DFT results

Within PBE0, rhombohedral O8 Sr3 V2 in R$\bar{3}$m is found to have a calculated E$_g$ (direct) of 6.311 eV. As measured, O8 Sr3 V2 (R-3m) has an optical gap of 3.85 eV (rhombohedral, fundamental absorption boundary, optical absorption).

Within TASK, monoclinic Bi1 Sb1 Sc2 Te6 in Cm is found to have a hole conductivity effective mass (directional harmonic mean) of 0.387 mₑ.

Within r²SCAN+D3(BJ)-ATM, orthorhombic Ca3 Ge1 O1 in Imma (uniaxially strained by +1% along [100]) is found to have a calculated E$_{gap}$ of 0.34 eV. Measurements on unstrained Ca3 Ge1 O1 (Imma) find a band gap of 0.8 eV (powder, diffuse reflectance).

Within HISS, orthorhombic Au1 Cd1 Ti4 in Pmmn (remark: doubtful: it relaxed to a cell whose proportions differ from the given one's by over 8%) is found to have a calculated E$_{gap}$ of 0.00 eV.

Within HSE06, AgCd2AlSe4 in I-42m is found to have a C33 of 64.85 GPa, a C44 of 24.86 GPa, a Poisson's ratio (Hill) of 0.350, a polycrystalline longitudinal sound velocity of 3.837 km s⁻¹, a shear sound speed (polycrystalline) of 1.844 km s⁻¹ and a θ$_D$ from the mean sound velocity of 206.1 K.

Within r2SCAN, cubic As3 Bi1 Pu4 in Pm$\bar{3}$m is found to have a cell volume per atom of 28.0 Å³ per atom.

Within PBEsol, cubic Mn1 O6 Pb2 W1 in Fm$\bar{3}$m is found to have a net spin moment of 0.43 μB per atom.

NbVInC in P-3m1 was studied in r2SCAN, where its a-axis length equals 3.123 Å, its unit-cell edge length c equals 13.87 Å, its ρ equals 7.676 g/cm^3 and its average nearest-neighbour interatomic distance equals 2.314 Å.

rhombohedral Ba1 Hf1 S3 in R$\bar{3}$ was studied in MACE-MPA-0 (machine-learned potential) (remark: without LO-TO splitting), where its highest-frequency Γ mode without LO–TO splitting equals 338 cm⁻¹.

cubic Hf1 Mg1 Ni4 in F$\bar{4}$3m was studied in SevenNet-l3i5 (machine-learned potential), where its bulk elastic modulus equals 182 GPa.

Within PBE0, ZnCl2 in Pnnm is found to have a calculated E$_g$ (direct) of 5.490 eV.

rhombohedral Au1 Te2 Y1 in R$\bar{3}$m was studied in PET-MAD-S 1.6 (machine-learned potential), where its cell volume per atom equals 28.1 Å³ per atom.

Ba2LaTaO6 in R-3 (+1.5% uniaxial strain along [1-100]) was studied in RS-DDH (remark: doubtful: the cells may differ in a second way, such as a distortion that only some of them made, so their differences needn't come from the stated change), where its calculated E$_{gap}$ equals 5.51 eV.

orthorhombic Al1 B1 Mn1 in Cmmm was studied in MACE-MPA-0 (machine-learned potential), where its formation enthalpy equals -0.44 eV/atom.

Within r2SCAN, cubic Ge2 O6 Sn1 Ti1 in Fm$\bar{3}$m is found to have a conduction-band effective mass of 0.31 mₑ.

MgCd4S4Te in R3m (+1.2% uniaxial strain along [0001]) was studied in MACE-MPA-0 (machine-learned potential), where its cell volume per atom equals 27.7 Å³ per atom.